* monoclinic ordered Ga0.8Al0.2N [Cm]: DFT-PBE mean electron mass 0.18 m_e
* tetragonal Bi1 Br2 F2 Na1 [P4mm], (001) in-plane biaxial strain of +1%: DFT-PBE (remark: without LO-TO splitting) top optical phonon 275 cm-1
* orthorhombic Fe1 La1 Lu2 O6 [Amm2]: DFT-PBE volume 13.5 Å³/atom
* Ga6 S3 Se2 Te1, ultrathin sheet, uniaxial strain of +1.6% parallel to the shortest primitive vector: DFT-r2SCAN (remark: doubtful) hole mass (harmonic mean over directions) 2.485 m_e
* diamond (C): PBE+D4 volume 5.7 Å³/atom; vs observed: volume = 5.67 Å³/atom (diffraction)
* Re1 Se4 W1, ultrathin sheet, strained +2.4% along both in-plane axes: DFT (LDA) work function 5.11 eV
* cubic Na3SbSe4 [I-43m]: DFT-r2SCAN density 3.996 g/cm³, mean distance to the nearest neighbour 2.712 Å, lattice constant a 7.495 Å, mean distance from the Se site to its first shell of neighbours 2.493 Å; vs observed: a = 7.48 Å (powder XRD)
* cubic Cl6 Cu1 In1 Rb2 [Fm-3m]: DFT-PBEsol density of states within about 0.2 eV of the Fermi level 0.166 states/eV per atom
* SnGe3Br8 [P-6m2]: rev-vdW-DF2 volume 32.7 Å³/atom
* tetragonal ordered ZnS0.5Se0.5 [P-4m2]: TPSS (remark: doubtful: it includes the strain energy of another functional's geometry) energy relative to the Cm structure 2.66 meV/atom
* beta-MoSi2 [P6422]: DFT-r2SCAN lowest optical phonon at the zone centre (negative if imaginary) 198.7 cm⁻¹
* rhombohedral Ge1 Sb2 Se2 Te2 [R-3m], (0001) in-plane biaxial strain of +3%, no out-of-plane cell relaxation: DFT-r2SCAN density of states within about 0.2 eV of the Fermi level 0.095 states/eV per atom, energy relative to the unstrained cell 16.88 meV/atom, mean in-plane stress, positive in tension 3.136 GPa
* alpha-MnS [Fm-3m]: PET-OMat-S (machine-learned potential) (remark: not the ground state; without LO-TO splitting) top optical phonon 259 cm-1; vs observed: highest zone-centre phonon = 185 cm⁻¹ (rock salt, infrared reflectance)
* NbN [Fm-3m], at 4.5 GPa: DFT-PBEsol volume 10.3 Å³/atom; vs observed: NbN (Fm-3m) at ambient pressure: volume = 10.57 Å³/atom (diffraction)
* Ga3AlP3Sb [Pmm2]: GFN1-xTB (tight binding) (remark: without LO-TO splitting) top optical phonon 402 cm-1
* monoclinic In3 N8 Sc2 Y3 [Cm]: r2SCAN+rVV10 volume 13.1 Å³/atom